Simulation summary

According to GGA-PBEsol, MgSc₃Pt₂ [P4/mmm] has a bulk modulus B_0 of 91 GPa.

At the r²SCAN+rVV10 level, TaAsO₅ [P4/nmm] (-1.2% uniaxial strain along [110]) shows a cell volume per atom of 12.6 Å³/atom.

At the r²SCAN level, antifluorite Mg₂Si (+2% biaxial strain in the (111) plane, other dimensions held) shows a computed direct gap E_g,dir of 2.165 eV. Measurements on unstrained Mg2Si (Fm-3m) find a smallest direct gap of 2.17 eV.

According to GGA-PBEsol, Ti₂Pt₂S₇Te [Cm] has a θ_D from the mean sound velocity of 260.9 K.

According to r²SCAN, SrLuZn₂Si₂ [P-3m1] (on the lattice of SrLaZn2Si2) has a phonon contribution to the basal-plane electrical resistivity at room temperature of 47.59 μΩ cm, a c-axis electron-phonon resistivity at room temperature of 430.9 μΩ cm, an electron-phonon coupling strength λ of 0.474 and an electron mean free path λ (300 K) of 3.819 nm.

According to r²SCAN, HfVF₆ [Fm-3m] has a cell volume per atom of 16.8 Å³/atom. Experiment gives it a volume of 16.25 Å³/atom (diffraction).

At the DFT-LDA level, KSrSCl [R3m] (remark: doubtful: it includes the strain energy of another functional's geometry) shows a formation energy per atom of -2.11 eV/atom.

At the SevenNet-l3i5 (machine-learned potential) level, Hf₃TaCN₃ [Pm-3m] (remark: without LO-TO splitting) shows a highest phonon wavenumber at q = 0 (without LO–TO splitting) of 586 cm^-1.

At the GGA-PBEsol level, Rb₄GaBr₅ [I4] shows a m_e* of 0.70 m_e.

According to r²SCAN, Mg₅ZnTeS₂Se₃ [P1] has a cell volume per atom of 25.5 Å³/atom.

According to r²SCAN+rVV10, MnP [Cmcm] has a formation energy per atom of -0.08 eV/atom. In the lab, MnP (Pnma) shows a formation enthalpy of -113 kJ/mol.

At the r²SCAN level, InAl₂P₂As [I-4m2] (on the lattice of GaAl2P2As) shows a ⟨d_NN⟩ of 2.362 Å and an average In-site bond length (4 nearest neighbors) of 2.475 Å.